Computed values

Within DFT (r2SCAN), Al2V3Mo7O18 in P1 (remark: the magnetic order is undecided) is found to have a maximum atomic magnetic moment μ_max of 1.57 μ_B, a volume magnetization μ_0M of 0.19 T and a magnitude of the spin polarization at the Fermi level of 99 %. Lu2W3O12 in P-4m2 was studied in DFT-PBE, where its formation energy from the elements equals -2.56 eV per atom. Li4V2O7 in C2/m was studied in DFT (r2SCAN), where its D_calc equals 2.30 g/cm³, its E_hull (compound itself excluded from the hull) equals 6 meV/atom and its cohesive energy equals 5.27 eV per atom. Within r2SCAN+D4, Ac3BiTe6 in R-3c is found to have a formation energy from the elements of -1.42 eV per atom. Ta4Co3Sn4 in P-43m was studied in DFT (r2SCAN), where its magnetic moment per atom equals 0.00 μ_B/atom. PaOF3 in P2/m was studied in hybrid DFT (HSE06), where its theoretical band gap equals 5.18 eV. Within DFT (r2SCAN), NiGa in P6/mmm is found to have an atomic volume of 13.9 Å³/atom. Experiment gives NiGa (Pm-3m) a volume of 12.09 Å³/atom (diffraction). Within DFT (r2SCAN), BaAu3Ge in P4/nmm is found to have a magnetic moment per atom of 0.00 μ_B/atom.